Li4SrIn4Ge4(10-11) (P-3m1) by r²SCAN → work function 3.92 eV
FeRu (P63/mmc), (10-12) surface by r²SCAN → work function 4.66 eV
ScTi4Mn2 (R-3m), (10-14) surface by r²SCAN → work function 3.19 eV
YCo4Si(2 0 1) (Cmmm) by r²SCAN → work function 4.11 eV
OsBeSi (Pnma), (001) surface by r²SCAN → work function 4.15 eV
Sc2VFe3 (P63/mmc), (11-22) surface by r²SCAN → work function 3.68 eV
LaRh4Si4(1 0 0) (I4/m) by r²SCAN → work function 3.26 eV
Re2FeB(10-10) (P6_3/mmc) by r²SCAN → work function 4.90 eV
2H-NbSe2 (P63/mmc), (0001) surface by r2SCAN+rVV10 → work function 5.63 eV [measured: NbSe2 (P63/mmc): work function = 5.9 eV]
YMn2Si2(0 0 1) (I4/mmm) by r²SCAN → work function 2.88 eV
YCo(30-31) (P6_3/mmc) by r²SCAN → work function 2.74 eV
NaCr4N4(1 3 0) (I4/m) by r²SCAN → work function 3.40 eV